Simulation summary

| crystal | space group | system | measured | theory | remark | result |
|---|---|---|---|---|---|---|
| Ga3AlAs4 | Fmm2 | - | - | GFN1-xTB (tight binding) | - | relative energy E_rel (reference: Pmm2 ordering) -3.421 meV/atom |
| GeSiO4 | Cmmm | +3% uniaxial deformation along [010], cell otherwise fixed | - | PET-MAD-S 1.6 (machine-learned potential) | - | strain energy E_s 11.98 meV/atom; longitudinal stress in uniaxial tension (+) or compression (−) 14.14 GPa |
| CdIn2Se4 | I-42m | - | CdIn2Se4 (α, P-42m): band gap 1.55 eV (indirect, photoconductivity) | PBE+D3(BJ) | - | calculated E_g 0.70 eV |
| 3R-MoS2 | R3m | biaxial ε_∥ = +0.5%, (0001) plane | unstrained MoS2 (2H, P63/mmc): hole mass 0.8 m_e (in the basal plane, 20 K, ARPES) | DFT (PBE) | - | hole effective mass (harmonic mean over directions) 0.656 mₑ |
| NiFeCr4S8 | F-43m | - | - | DFT (PBEsol) | not the ground state | atomic volume 15.8 Å³/atom |
| La2AsO2 | I4/mmm | - | - | DFT (PBEsol) | - | mass per unit volume 6.159 g/cc; mean nearest-neighbour distance 2.564 Å; lattice constant a 3.940 Å; length of lattice vector c 13.36 Å; avg. NN distance at the As site (20 neighbors) 3.732 Å |
| Sr2HfZrO6 | P4/mmm | - | - | DFT (PBEsol) | doubtful | hole effective mass (harmonic mean over directions) 1.225 mₑ |
| HfTaCo6Al4 | Pmm2 | - | - | r2SCAN meta-GGA | doubtful: it includes the strain energy of another functional's geometry | formation energy per atom -0.45 eV per atom |